DFT results

TiTaMg2 (space group P4/mmm)
functional: MACE-MPA-0 (machine-learned potential)
formation energy: 0.3 eV/atom

BaMgAg2Au (space group Imm2)
functional: PET-MAD-S 1.6 (machine-learned potential)
formation energy: -0.4 eV/atom

Cu4Ni2Sn3Sb3 (space group R32)
functional: PET-OMat-S (machine-learned potential)
formation energy: -0.1 eV/atom

YZn3 (space group Pm-3m)
functional: PET-OMAD-S (machine-learned potential)
formation energy: -0.2 eV/atom
experiment: YZn3 (Pnma): formation enthalpy -158.2 kJ/mol, or -0.4099 eV/atom (powder, 298 K, zinc vapour pressure by dew point)

Cu4SSeTe2 (space group P3m1)
functional: MACE-MPA-0 (machine-learned potential)
formation energy: -0.1 eV/atom

Zn4InHg3Al4 (space group I4mm)
functional: PBEsol
formation energy: 0.1 eV/atom

V3Au2 (space group I4/mmm)
functional: SevenNet-l3i5 (machine-learned potential)
remark: doubtful: it relaxed to a cell whose proportions differ from the given one's by over 8%
formation energy: -0.1 eV/atom

Sn2Si3Ge5 (space group R3m)
functional: PET-OMAD-S (machine-learned potential)
formation energy: 0.1 eV/atom

MnNi3S4 (space group P-43m)
functional: BEEF-vdW
formation energy: -0.5 eV/atom

CaIrPd (space group Imma)
functional: PBEsol
formation energy: -0.5 eV/atom

Ca5Se4Te (space group I4/m)
functional: r2SCAN+rVV10
formation energy: -2.2 eV/atom

RbCs2As (space group Fm-3m)
functional: PET-MAD-S 1.6 (machine-learned potential)
formation energy: -0.3 eV/atom

Ti6InSn (space group P-6m2)
functional: PBEsol
formation energy: -0.3 eV/atom

Sn3SiGe (space group R3m)
functional: optPBE-vdW
formation energy: 0.1 eV/atom

Cs2Na3LiAsP (space group Pm)
functional: PBEsol
formation energy: -0.4 eV/atom

Ru3CuSi2 (space group P4/mmm)
functional: PET-MAD-S 1.6 (machine-learned potential)
formation energy: -0.4 eV/atom

Pt5Cd (space group P4/mmm)
functional: LDA+SOC
remark: doubtful: it includes the strain energy of another functional's geometry
formation energy: -0.1 eV/atom

Ba2GaNbO6 (space group Fm-3m)
functional: HSE06
formation energy: -2.8 eV/atom

MgCd2Te3 (space group P3m1)
functional: r2SCAN
formation energy: -0.7 eV/atom

CsRbPb2STe2 (space group Cm)
functional: vdW-DF3-opt2
formation energy: -0.7 eV/atom

LiFePb2O6 (space group R3)
functional: LDA
formation energy: -1.6 eV/atom

SnPbC3Si3 (space group Pm)
functional: LDA
formation energy: 0.6 eV/atom

RbCdP (space group P-6m2)
functional: r2SCAN
formation energy: -0.4 eV/atom

LiNbO2 (space group P63/mmc)
functional: PBEsol
formation energy: -2.5 eV/atom